DFT results

YCoSi (space group Pnma)
functional: r2SCAN
largest sphere-integrated spin magnetisation: 1.09 μ_B
average spin splitting in the highest 1 eV of occupied states: 0.041 eV
mean spin-splitting energy over the first 1 eV of the unoccupied bands: 0.060 eV
largest transport spin polarization: 18 %
relative energy of the lowest-lying non-altermagnetic spin structure (lowest altermagnet taken as zero): 0.9 meV per magnetic atom

CH10Cl3MnNO2 (space group P21/c)
functional: r2SCAN+U+rVV10
largest sphere-integrated spin magnetisation: 4.28 μ_B
relative energy of the lowest-lying non-altermagnetic spin structure (lowest altermagnet taken as zero): -0.1 meV per magnetic atom

SrCaMnTiO6 (space group P4mm)
functional: r2SCAN+U
largest sphere-integrated spin magnetisation: 2.50 μ_B

V5Cr4 intermetallic (space group I4/mmm)
functional: r2SCAN
largest sphere-integrated spin magnetisation: 1.26 μ_B

vanadium tin germanide (V12Sn3Ge) (space group Pmmm)
functional: r2SCAN
largest sphere-integrated spin magnetisation: 1.32 μ_B

cesium platinum oxide (Cs3PtO4) (space group I4/mmm)
functional: r2SCAN
largest sphere-integrated spin magnetisation: 0.85 μ_B

Li2CuBr4 (space group C2/m)
functional: r2SCAN+U
largest sphere-integrated spin magnetisation: 0.49 μ_B

CaCr2O4 (space group Cmcm)
functional: r2SCAN+U
largest sphere-integrated spin magnetisation: 2.39 μ_B
relative energy of the lowest-lying non-altermagnetic spin structure (lowest altermagnet taken as zero): -19 meV per magnetic atom
experiment: CaCr2O4 (Pnma): ordered moment 2.88 μB (for Cr, 1.5 K, neutron powder diffraction)

Ti2Au2In intermetallic (space group P4/mbm)
functional: r2SCAN
largest sphere-integrated spin magnetisation: 0.65 μ_B
average spin splitting in the highest 1 eV of occupied states: 0.041 eV
mean spin-splitting energy over the first 1 eV of the unoccupied bands: 0.039 eV
largest transport spin polarization: 18 %

strontium nickel oxide (SrNi4O8) (space group R-3m)
functional: r2SCAN+U
largest sphere-integrated spin magnetisation: 1.68 μ_B

copper zinc oxide (Cu2ZnO4) (space group R3m)
functional: r2SCAN
largest sphere-integrated spin magnetisation: 0.93 μ_B

FrFe(SO4)2 (space group P-3)
functional: r2SCAN+U
largest sphere-integrated spin magnetisation: 4.08 μ_B

cesium cerium manganese telluride (CsCeMnTe3) (space group Cmcm)
functional: r2SCAN+rVV10
largest sphere-integrated spin magnetisation: 4.30 μ_B
relative energy of the lowest-lying non-altermagnetic spin structure (lowest altermagnet taken as zero): -8.9 meV per magnetic atom

gallium niobium oxide (Ga4NbO8) (space group C2/m)
functional: r2SCAN
largest sphere-integrated spin magnetisation: 0.26 μ_B

Sc4CoPt2Zn intermetallic (space group R-3m)
functional: r2SCAN
largest sphere-integrated spin magnetisation: 1.60 μ_B

gadolinium cobalt iodide (Gd4CoI5) (space group P-1)
functional: r2SCAN+rVV10
largest sphere-integrated spin magnetisation: 7.12 μ_B